DFT results

Task: estimate the r²SCAN result for NiMn<sub>2</sub>S<sub>4</sub> (space group Imma, No. 74).
Answer: shear elastic modulus 31 GPa and modulus of elasticity 83 GPa

Task: estimate the r²SCAN result for CsCl-type LuRh.
Answer: ρ<sub>calc</sub> 12.39 g/cm3, decomposition energy ΔE<sub>d</sub> (compound minus competing phases) -158 meV per atom, cohesive energy E<sub>c</sub> 5.87 eV atom⁻¹ and DOS(E<sub>F</sub>) 0.33 per eV per atom

Task: estimate the derived from the RPA on the volume (on r2SCAN's orbitals) result for Th<sub>2</sub>Cu<sub>2</sub>Pb (space group Cmmm, No. 65).
Answer: Th mass concentration at the RPA equilibrium volume 6.63 g/cm3

Q: What does r2SCAN+rVV10 give for BaS<sub>2</sub> (space group C2/c, No. 15)?
A: The shear elastic modulus is 14 GPa and the modulus of elasticity is 38 GPa.

Q: What does r²SCAN give for zircon LuVO<sub>4</sub>?
A: The ρ<sub>calc</sub> is 6.30 g/cm3, the decomposition energy ΔE<sub>d</sub> (compound minus competing phases) is -195 meV per atom and the cohesive energy E<sub>c</sub> is 6.64 eV atom⁻¹.
Experimentally, LuVO4 (I41/amd) has a density of 6.266 g/cm³ (zircon-type, single crystal, 296 K, X-ray density, single-crystal X-ray diffraction).

Q: What does r²SCAN give for half-Heusler ScPtBi?
A: The shear elastic modulus is 48 GPa and the modulus of elasticity is 126 GPa.

Task: estimate the derived from the RPA on a second structure type (on r2SCAN's orbitals) result for wurtzite LaN.
Answer: absolute value of the energy difference with respect to the NaCl-type structure in the random-phase approximation 57 meV per atom

Task: estimate the r²SCAN result for Ca4IrO6 (space group R-3c) (remark: the magnetic order is undecided).
Answer: maximum magnetic moment on an individual atom 0.46 μB, spontaneous magnetization 0.08 T, spin polarization ratio at the Fermi energy (absolute value) 100 % and lowest energy among non-FM spin configurations, referenced to FM 4 meV per magnetic atom
As measured, Ca4IrO6 (R-3c) has an ordered moment of 0.42 μB (for Ir, 4 K, neutron powder diffraction).

Task: estimate the G0W0 from r2SCAN, before the exciton result for Mg<sub>2</sub>ZnTe<sub>3</sub> (space group Cmc2<sub>1</sub>, No. 36).
Answer: calculated G0W0 band gap without excitonic effects 3.63 eV

Task: estimate the HSE06 result for Cs<sub>2</sub>Ca<sub>3</sub>Br<sub>8</sub> (space group C2/m, No. 12).
Answer: calculated lowest direct bandgap 5.76 eV

Q: What does r2SCAN+rVV10 give for Ca<sub>6</sub>HfSe<sub>8</sub> (space group Fm-3m, No. 225)?
A: The incompressibility is 48 GPa.

Task: estimate the r²SCAN result for Zr<sub>6</sub>CoBi<sub>2</sub> (space group P-62m, No. 189).
Answer: shear elastic modulus 63 GPa and modulus of elasticity 160 GPa

Task: estimate the derived from the RPA on formation and cohesion (on r2SCAN's orbitals) result for ordered ZnSe<sub>0.2</sub>S<sub>0.8</sub> (space group I-4m2, No. 119).
Answer: gravimetric heat of formation (RPA, exothermic positive) 1.798 kJ/g

Task: estimate the r²SCAN result for γ-MoC (space group P-6m2, No. 187).
Answer: atomic volume 10 Å^3/atom

Task: estimate the r2SCAN+rVV10 result for the (011) surface plane of Sr<sub>2</sub>MgP<sub>2</sub> (space group Cmc2<sub>1</sub>, No. 36) (remark: may be polar).
Answer: surface formation energy 0.9 J/m²

Q: What does r²SCAN give for TbWB<sub>4</sub> (space group Pbam, No. 55) (remark: 4f levels left out)?
A: The calculated bandgap is 0.3 eV.

Q: What does r²SCAN give for the (116) surface of Sr2Cu2CoO2S2 (space group I4/mmm)?
A: The surface formation energy is 0.8 J/m².

Q: What does r2SCAN+rVV10 give for the (11-22) surface of Rb2In2As2O (space group P63/mmc)?
A: The surface formation energy is 0.6 J/m².

Task: estimate the HSE06 result for BaCdSbF (space group P4/nmm, No. 129).
Answer: calculated lowest direct bandgap 0.87 eV

Task: estimate the r2SCAN+rVV10 result for Ho<sub>2</sub>CTe (space group P6<sub>3</sub>/mmc, No. 194).
Answer: ρ<sub>calc</sub> 9.02 g/cm3, decomposition energy ΔE<sub>d</sub> (compound minus competing phases) -59 meV per atom and DOS(E<sub>F</sub>) 0.11 per eV per atom

Q: What does r²SCAN give for K<sub>3</sub>PtH<sub>5</sub> (space group P4/mbm, No. 127) (remark: the crystal is unstable)?
A: The ΔE for H<sub>2</sub> release is 1.09 eV per molecule.

Task: estimate the r²SCAN result for the (01-12) surface plane of CoNi (space group R-3m, No. 166).
Answer: E<sub>vac</sub> − E<sub>F</sub> 5.0 eV

Task: estimate the r2SCANh result for antifluorite Rb<sub>2</sub>O.
Answer: magnetic moment 0.0 μ_B/atom

Q: What does HSE06 give for ErPSe<sub>4</sub> (space group I4<sub>1</sub>/acd, No. 142) (remark: 4f levels left out)?
A: The calculated bandgap is 2.2 eV.

Task: estimate the r²SCAN result for the (001) surface plane of Sc<sub>2</sub>Zr (space group C2/m, No. 12).
Answer: surface formation energy 1.4 J/m²

Task: estimate the r²SCAN result for Ti2SnO6 (space group P-31m).
Answer: E<sub>form</sub> -2.8 eV atom⁻¹

Q: What does r²SCAN give for Co8H (space group R-3m)?
A: The calculated bandgap is 0.0 eV.

Task: estimate the r²SCAN result for chalcopyrite CuAlS2 (space group I-42d).
Answer: magnetic moment 0.0 μ_B/atom

Task: estimate the r²SCAN result for Sc<sub>2</sub>MgO (space group R-3m, No. 166).
Answer: incompressibility 81 GPa

Q: What does r²SCAN give for SrAl2Sb2O7 (space group R32)?
A: The ρ<sub>calc</sub> is 4.26 g/cm3, the decomposition energy ΔE<sub>d</sub> (compound minus competing phases) is 25 meV per atom and the cohesive energy E<sub>c</sub> is 5.36 eV atom⁻¹.

Task: estimate the derived from diffusion Monte Carlo on cohesion (with LDA's fixed nodes) and from the RPA on formation and cohesion (on r2SCAN's orbitals) result for Ca<sub>3</sub>MgO<sub>4</sub> (space group Cmmm, No. 65).
Answer: RPA underbinding in the cohesive energy 0.29 eV atom⁻¹

Task: estimate the HSE06 result for HoTa<sub>7</sub>O<sub>19</sub> (space group P-6c2, No. 188) (remark: 4f levels left out).
Answer: calculated lowest direct bandgap 4.84 eV and calculated band gap with SOC 4.64 eV